Computed values

A two-dimensional crystal of BiSbTe3 was studied in GGA-PBEsol, where its lattice constant a equals 4.286 angstrom, its unit cell dimension b equals 7.454 angstrom, its mean nearest-neighbor separation equals 3.024 angstrom, its vertical height h between the lowest and highest atoms equals 7.466 angstrom, its shortest Sb nearest-neighbour distance equals 2.962 angstrom and its first-shell Sb bond distance (max.) equals 3.177 angstrom.
Within GGA-PBE, Ge3Si2C7 [Cm] (+1.2% biaxial strain in the (100) plane) is found to have a lattice constant a of 18.45 angstrom, a unit cell dimension b of 2.899 angstrom, a lattice constant c of 5.135 angstrom, a ρ_calc of 4.339 g/cm^3, a mean nearest-neighbor separation of 1.733 angstrom and a shortest Ge nearest-neighbour distance of 1.915 angstrom.
Within GGA-PBE, RbK3Dy2Co [Cmcm] is found to have a lattice constant a of 6.944 angstrom, a unit cell dimension b of 12.69 angstrom and a lattice constant c of 16.46 angstrom.
Measurements on K2S3 (Cmc21) find a = 7.309, b = 9.914, c = 7.473 Å (diffraction, on the paper's own axes). Measurements on unstrained K2S3 (Cmc21) find a density of 2.102 g/cm³. dipotassium trisulfide [Cmc21] (-3% biaxial strain in the (001) plane) was studied in GGA-PBEsol, where its lattice constant a equals 6.949 angstrom, its unit cell dimension b equals 9.702 angstrom, its lattice constant c equals 7.510 angstrom, its ρ_calc equals 2.288 g/cm^3, its mean nearest-neighbor separation equals 2.495 angstrom and its shortest K nearest-neighbour distance equals 3.010 angstrom.
Within GGA-PBEsol, BePr3PSe4 [P-43m] is found to have a lattice constant a of 6.196 angstrom, a ρ_calc of 5.435 g/cm^3, a mean nearest-neighbor separation of 2.514 angstrom, a shortest Be nearest-neighbour distance of 2.169 angstrom and a first-shell Be bond distance (max.) of 2.169 angstrom.
LiCrO2 [C2/m] was studied in GGA-PBE, where its lattice constant a equals 4.944 angstrom, its unit cell dimension b equals 2.940 angstrom, its lattice constant c equals 5.129 angstrom, its ρ_calc equals 4.274 g/cm^3, its mean nearest-neighbor separation equals 2.027 angstrom and its interaxial angle β in the conventional cell equals 108.6 degrees.
NbMoSe2Te2 [P-6m2] (-1% biaxial strain in the (0001) plane) was studied in rev-vdW-DF2, where its lattice constant a equals 3.459 angstrom, its lattice constant c equals 13.35 angstrom, its ρ_calc equals 7.224 g/cm^3, its mean nearest-neighbor separation equals 2.664 angstrom, its shortest Mo nearest-neighbour distance equals 2.720 angstrom and its first-shell Mo bond distance (max.) equals 2.720 angstrom.
AlBN2 [R3m] was studied in GGA-PBEsol, where its lattice constant a equals 2.847 angstrom, its lattice constant c equals 14.01 angstrom, its ρ_calc equals 3.333 g/cm^3, its mean nearest-neighbor separation equals 1.642 angstrom, its shortest N nearest-neighbour distance equals 1.519 angstrom and its first-shell N bond distance (max.) equals 1.881 angstrom.